Computed values

* Ba2HfTiO6 [Fm-3m]: HSE06, of the electrons alone, at long wavelengths birefringence magnitude 0.000, refr. index 2.159
* AgHg2AlTe4 [I-42m]: r2SCAN+rVV10 phononic thermal conductivity κph parallel to the crystallographic a axis at 300 K from the BTE at the r2SCAN level 0.59 W m-1 K-1, component of the lattice thermal conductivity tensor along b at 300 K (DFT-r2SCAN, BTE) 0.59 W m-1 K-1, c-axis lattice thermal conductivity at 300 K from the Boltzmann transport equation with r2SCAN 0.44 W m-1 K-1, MFP below which phonons contribute 50% of κ_lat at 300 K (r²SCAN, BTE) 14.2 nm, average LTC at 300 K excluding isotope scattering, from r2SCAN Boltzmann transport calculations 0.54 W m-1 K-1, four-phonon scattering fraction for heat-carrying modes at 300 K from the Boltzmann transport equation with r2SCAN 41.4 %
* wurtzite-derived Zn2PN3: Boltzmann equation in the hybrid HSE06 relative coherence contribution to the lattice thermal conductivity at 300 K (BTE, HSE06) 0.65 %, κph anisotropy ratio (max/min, 300 K, HSE06-BTE) 1.23, smallest eigenvalue of κ_lat (HSE06, phonon BTE, T = 300 K) 26.46 W m-1 K-1, mode-averaged relative phonon linewidth ⟨Γ/ω⟩ (HSE06 + BTE, 300 K) 1.07 %, average lattice thermal conductivity at 300 K (HSE06) 29.4 W m-1 K-1
* Pb3TiO5 [P21]: DFT-r2SCAN ΔHf -1.9 eV/atom
* Sn2TeS [P21/m]: r2SCAN+rVV10 ΔHf -0.4 eV/atom
* BaSe2S [P21]: DFT-HSE06 calculated energy band gap 2.1 eV
* Pr2Co15Ga2 [R-3m]: DFT-r2SCAN shear elastic modulus 49 GPa, E 132 GPa
* Ba2CaCu2HgO6 [P4/mmm], (101) surface: DFT-r2SCAN surface formation energy 0.8 J m-2
* Co2Ge3O8 [Pmn21], temperature: 300: r2SCAN+U relative weight of four-phonon processes in the scattering of heat-conducting phonons at 300 K (r2SCAN+U Boltzmann transport) 3.5 %, Λ50 (r2SCAN+U phonon BTE, 300 K) 54.8 nm
* TaOsSb [F-43m]: DFT-HSE06 calculated lowest direct bandgap 2.35 eV
* VO [Pmmn]: r2SCANh net magnetization 0.0 μB per atom
* BaPo [Fm-3m], wavelength: 500, thickness: 2000, diameter: 50, bias: 3, gap: HSE06, bands: semilocal: AMSET (on r2SCAN's bands) electron mobility in the photodiode 33.6 cm²/Vs, mobility μp of holes in the photodiode material 32.9 cm²/Vs
* Ga2Te3 [Cc]: r2SCAN with independent particles and HSE06's gap, where absorption reaches 1 per μm (remark: by direct transitions alone, 0.41 eV above the indirect gap) absorption onset (α = 1 μm⁻¹) 1.77 eV
* NaTl [Cmcm]: r2SCAN+rVV10 volume 28 Å^3/atom; vs experimental value: NaTl (Fd-3m): volume = 25.97 Å³/atom (diffraction)
* La3BiS6 [R-3], (0001) facet: r2SCAN+rVV10 surface formation energy 0.6 J m-2
* La2Co2Br [P-6m2]: DFT-r2SCAN D_calc 6.35 g/cm³, energy relative to competing phases -32 meV atom⁻¹, cohesive energy 4.46 eV/atom, DOS(EF) 0.58 per eV per atom
* Sr3Pt2 [R-3]: r2SCAN+rVV10 plasma energy along the a direction 1.91 eV, plasma frequency along the b axis 1.91 eV, ħω_p,c 2.45 eV, maximum directional plasma frequency ωp,max 2.45 eV
* TlYS2 [R-3m]: r2SCAN+rVV10 incompressibility 53 GPa
* Cu2BeGeTe4 [I-4]: DFT-r2SCAN volume 26 Å^3/atom
* KNa2P [Pmmn]: r2SCAN+rVV10 D_calc 1.76 g/cm³, energy relative to competing phases 28 meV atom⁻¹, cohesive energy 2.11 eV/atom
* Au(NO2)(NO3)4 [P21/c], (001) surface: DFT-r2SCAN VBM depth below vacuum 8.2 eV
* Sm2C3N6 [R-3c], temperature: 300: Boltzmann equation in PET-OMat, on a structure that the potential relaxed and DFT didn't average lattice thermal conductivity at 300 K from the Boltzmann transport equation with a machine-learned potential 2.26 W m-1 K-1, highest principal lattice thermal conductivity at 300 K from the Peierls–Boltzmann equation with a machine-learned force field 2.57 W m-1 K-1, κL along the lowest-κ direction at 300 K (MLIP, BTE) 2.11 W m-1 K-1, κL,max/κL,min at 300 K (MLIP, BTE) 1.22, average isotopically pure lattice thermal conductivity at 300 K (BTE, machine-learning potential) 2.33 W m-1 K-1, mean relative phonon linewidth at 300 K (BTE, machine-learning potential) 4.77 %
* rock-salt BaO [Fm-3m]: r2SCAN+rVV10 ΔHf -2.8 eV/atom; vs experimental value: formation enthalpy = -554 kJ/mol (298 K)
* PbTaSe2 [P-6m2]: r2SCAN+rVV10 D_calc 9.90 g/cm³, energy relative to competing phases 61 meV atom⁻¹, cohesive energy 4.92 eV/atom, DOS(EF) 0.36 per eV per atom
* TlBiS2 [R-3m]: perturbation theory (r2SCAN) AMSET input high-frequency relative permittivity 12.5
* Ni2B [I4/mcm]: DFT-r2SCAN D_calc 8.32 g/cm³, energy relative to competing phases -20 meV atom⁻¹, cohesive energy 5.45 eV/atom, DOS(EF) 0.57 per eV per atom; vs experimental value: density = 7.9 g/cm³ (CuAl2 type)
* Ba3Cu2O5 [Immm]: r2SCAN+U Λ50 (r2SCAN+U phonon BTE, 300 K) 30.4 nm, relative weight of four-phonon processes in the scattering of heat-conducting phonons at 300 K (r2SCAN+U Boltzmann transport) 4.6 %
* stannite Cu2ZnSiS4 [I-42m]: AMSET without the carriers' screening of phonons (r2SCAN's bands fitted to HSE06's, with spin-orbit coupling) AMSET hole drift mobility at T = 600 K 12 cm²/Vs, p-type PF_max (AMSET, 600 K) 17.1 μW/(cm K²), p-type Seebeck coefficient S (10¹⁹ cm⁻³, 600 K, AMSET) 470 μV K⁻¹, maximum p-type thermoelectric figure of merit at 600 K (assumed κL) 0.57, AMSET hole mobility along the second-best axis at 600 K 12 cm²/Vs, polar optical phonon scattering rate of holes in the pure crystal at 600 K 133.9 per ps
* GaAlTe2 [P-6m2]: r2SCAN, of the electrons alone, at long wavelengths birefringence magnitude 0.393, refr. index 2.792
* Mo2SbS2 [P21/m]: DFT-r2SCAN ΔHf -0.6 eV/atom
* Zn2Sn3O8 [P4332]: r2SCAN, without spin-orbit coupling, averaged at 300 K, over all directions average hole effective mass 5.66 m_0
* MoFeB [Pnma]: DFT-r2SCAN volume 10 Å^3/atom